DFT results

Experimentally, ScAg (Pm-3m) has a formation enthalpy of -52.5 kJ/mol. Within rev-vdW-DF2, B2 ScAg (space group Pm-3m) is found to have an E_form of -0.29 eV atom⁻¹.
rhombohedral ordered SnS0.5Se0.5 (space group R-3m, No. 166) was studied in DFT (LDA), where its bulk modulus B equals 61 GPa.
tetragonal GeWO5 (space group I4mm, No. 107) was studied in SevenNet-l3i5 (machine-learned potential), where its V/N equals 16.7 Å³ per atom.
In6P3As2Sb (space group P-4m2) (-2.4% uniaxial strain along [110]) was studied in DFT-PBEsol, where its V/N equals 27.6 Å³ per atom.
Within DFT-PBEsol, cubic BiGaO3 is found to have a calculated minimum direct band gap of 1.885 eV.
rhombohedral GaS (gallium sulfide) (space group R-3m, No. 166) was studied in PBE+D3(BJ), where its GH equals 21.45 GPa, its E_Hill equals 53.26 GPa, its C11 equals 107.0 GPa, its C12 equals 29.11 GPa and its C13 equals 10.30 GPa.
Within PET-OMat-S (machine-learned potential), orthorhombic Fe-Co-Pt-Ni compound Fe2CoPt2Ni3 (space group Pmm2, No. 25) is found to have a bulk modulus B of 130 GPa.
tetragonal Au-Ga compound AuGa2 (space group I4/mcm, No. 140) was studied in PET-MAD-S 1.6 (machine-learned potential) (remark: doubtful: it relaxed to a cell whose proportions differ from the given one's by over 8%), where its E_form equals -0.06 eV atom⁻¹.
In experiments on Mg0.5Zn0.5Ga2O4 (alloy, spinel, Fd-3m), the optical gap is 4.75 eV (single crystal, 298 K, direct, from α² extrapolation, optical absorption). cubic ordered Mg0.5Zn0.5Ga2O4 (space group F-43m, No. 216) was studied in PBE0@PBE, where its calculated energy band gap equals 5.36 eV.
cubic Ag-Bi compound Ag3Bi (space group Pm-3m, No. 221) was studied in PET-OMAD-S (machine-learned potential), where its E_form equals 0.06 eV atom⁻¹.
rhombohedral VNbCN (space group R3m, No. 160) was studied in DFT-r2SCAN, where its density of states within about 0.2 eV of the Fermi energy equals 0.416 states/eV per atom and its mean magnitude of the group velocity on the Fermi surface equals 4.670 10⁵ m/s.
Al2NP (space group P3m1) (at 5 GPa) was studied in PBE+D3, where its V/N equals 14.4 Å³ per atom.